{"formula": "CdCu₂SiTe₂S₂", "sg": "C2, monoclinic", "xc": "r2SCAN", "ε∞ (r2SCAN)": 8.74}
{"formula": "LaNiAu₂ intermetallic", "sg": "Cmcm, orthorhombic", "xc": "r2SCAN", "mean formation energy of a set of vacancies [eV]": 0.92}
{"formula": "CdAs₂O₆", "sg": "P3̄1m, trigonal", "xc": "r2SCAN", "average volume per atom [Å^3/atom]": 11.1, "measured": "volume = 10.91 Å³/atom (293 K, diffraction)"}
{"formula": "Co₄Ir intermetallic", "sg": "I4/m, tetragonal", "case": "(120)-oriented surface", "xc": "r2SCAN", "workfunction [eV]": 4.62}